LaScO2Se [Cmcm]
functional: GGA-PBEsol
volume: 17.5 Å³ per atom

Y5ZrN6 [C2/m]
functional: GGA-PBEsol
volume: 13.8 Å³ per atom

Ga4Al2AsSb5 [C2]
functional: GGA-PBEsol
volume: 27.6 Å³ per atom

Ga2Al2PSbAs2 [Pm]
functional: r2SCAN+D3(BJ)
volume: 23.4 Å³ per atom

TaNi3 [Fmmm]
functional: GGA-PBEsol
volume: 11.9 Å³ per atom
expt.: TaNi3 (Pmmn): volume 12.34 Å³/atom (diffraction)

Bi2TeSeS [C2/m]
functional: PET-MAD-S 1.6+D3(BJ) (machine-learned potential)
volume: 29.6 Å³ per atom

Sr2PdAuZn2 [Pmc21]
functional: HSE
volume: 23.6 Å³ per atom

Pb2CdSe3 [P-3m1]
functional: GGA-PBEsol
volume: 26.2 Å³ per atom

PdTl2F6 [P-3m1]
functional: HSE
volume: 17.3 Å³ per atom

Al2PAs [P-1]
functional: PET-OMat-S (machine-learned potential)
volume: 17.4 Å³ per atom

ThCd2 [P6/mmm]
functional: r2SCAN+D3(BJ)-ATM
volume: 25.1 Å³ per atom

MgLa4Ag2Cu [C2/m]
functional: r²SCAN
volume: 27.6 Å³ per atom

Rb2NbCl6 [Fm-3m]
functional: GGA-PBEsol
volume: 27.4 Å³ per atom

BaAgPdZn2 [F222]
functional: SevenNet-0 (machine-learned potential)
remark: doubtful
volume: 23.2 Å³ per atom

Mg3Sc4Rh [P4/mmm]
functional: r²SCAN
volume: 21.7 Å³ per atom

Ta2CrFe [Pm-3m]
functional: r²SCAN
volume: 14.4 Å³ per atom

MgInSnBi [P4mm]
functional: GGA-PBEsol
volume: 26.1 Å³ per atom

Zn4Ge4TeSe3 [P3m1]
functional: LDA
volume: 19.4 Å³ per atom

Ag2CdGeSe3Te [Cm]
functional: GGA-PBEsol
volume: 27.0 Å³ per atom

BaCaCdPAs [Cmc21]
functional: PET-OMAD-S (machine-learned potential)
volume: 26.6 Å³ per atom

W2Mo13 [P-1]
functional: r²SCAN
volume: 15.7 Å³ per atom

Sc2Te3 [R-3c]
functional: r²SCAN
volume: 30.6 Å³ per atom
expt.: Sc2Te3 (Fddd): volume 29.41 Å³/atom (298 K, diffraction)

La2Y2Sn2O [I4/mmm]
functional: SevenNet-0 (machine-learned potential)
volume: 27.4 Å³ per atom

Ir2ZnAl [P4/mmm]
functional: r²SCAN
volume: 13.5 Å³ per atom